Calculations on an isolated sheet of SnSe with PBE+D3(BJ) yield an electron affinity of 3.50 eV.

Calculations on ZnInGaTe4 in C2 (-1.5% biaxial strain in the (001) plane) with PET-OMat-S (machine-learned potential) yield an energy relative to the unstrained cell of 3.040 meV/atom and a mean in-plane stress, positive in tension of -1.032 GPa.

With PBE+D4, we obtain for CdZn7Te8 in No. 160 (remark: doubtful: it includes the strain energy of another functional's geometry) an energy of formation of -0.41 eV/atom.

With PBE, we obtain for PbSnSe2 in No. 25 (on the lattice of PbSnS2) (remark: without LO-TO splitting) a top optical phonon of 125 cm-1.

With PET-MAD-S 1.6 (machine-learned potential), we obtain for HfZrO4 in No. 11 a volume of 11.2 Å³/atom.

Calculations on MnCuAs in Pmm2 with PBE yield a net moment of 1.16 μB/atom.

With MACE-MPA-0 (machine-learned potential), we obtain for HgZrN2 in No. 166 an energy of formation of -0.31 eV/atom.

Calculations on ZrTi3Si4 in No. 6 with r2SCAN yield a density of states within about 0.2 eV of the Fermi level of 0.266 states/eV per atom.

Calculations on TaW2 in No. 139 with LDA yield an energy of formation of -0.12 eV/atom.

With PBE, we obtain for CaZrO3 in No. 156 a static permittivity of 21.5. Experiment gives CaZrO3 (orthorhombic perovskite, Pnma) a static permittivity of 30.

With r2SCAN, we obtain for Ba2LaNbO6 in C2/m (remark: doubtful) a hole mass (harmonic mean over directions) of 1.639 m_e.

Calculations on an isolated sheet of SnPtTe4 with PBEsol yield a work function of 4.83 eV.